First-principles data

Ca$_2$As$_2$O$_7$ (calcium pyroarsenate) [P$\bar{1}$]
functional: DFT-r2SCAN
energy of formation: -2.3 eV/atom

Mo$_3$AlIn$_{17}$O$_{36}$ [P1]
functional: DFT-HSE06
energy of formation: -1.7 eV/atom

orthorhombic PtAuAsS₂ [Cmc2₁]
functional: DFT-r2SCAN
energy of formation: -0.3 eV/atom

AgDyTe$_2$ [P$\bar{4}$2$_1$m]
functional: DFT-r2SCAN
energy of formation: -1.1 eV/atom

Zr$_2$Te$_3$ [C2/m]
functional: r2SCAN+rVV10
energy of formation: -1.0 eV/atom

BaK$_2$Br$_6$ [P$\bar{1}$]
functional: r2SCAN+rVV10
energy of formation: -1.7 eV/atom

AgTi$_2$(PO$_4$)$_3$ (silver titanium phosphate) [R$\bar{3}$c], spin-paired calculation
functional: DFT-HSE06
energy of formation: -2.5 eV/atom

Pt5TlAs [P4/mmm]
functional: DFT-PBEsol
energy of formation: -0.1 eV/atom

Pd6Al [R-3m]
functional: DFT-r2SCAN
energy of formation: -0.3 eV/atom

Nb$_4$Hf$_3$Ba$_2$O$_{18}$ [P2$_1$/c]
functional: DFT-r2SCAN
energy of formation: -3.3 eV/atom

NiAs-type PtSb
functional: DFT-r2SCAN
energy of formation: -0.4 eV/atom
measured: formation enthalpy -105 kJ/mol (298.15 K, direct synthesis calorimetry)

ZnErRbTe$_3$ [Cmcm]
functional: r2SCAN+rVV10
energy of formation: -1.3 eV/atom

Tl$_3$GeTe$_3$ [P$\bar{1}$]
functional: DFT-r2SCAN
energy of formation: -0.3 eV/atom

Ag8Se [I4/mmm]
functional: r2SCAN+rVV10
energy of formation: 0.0 eV/atom

Ra7Ca2Mn3V2O20 [R-3m]
functional: r2SCAN+U
energy of formation: -2.8 eV/atom

double perovskite RuNiLa$_2$O$_6$
functional: r2SCAN+U
energy of formation: -2.6 eV/atom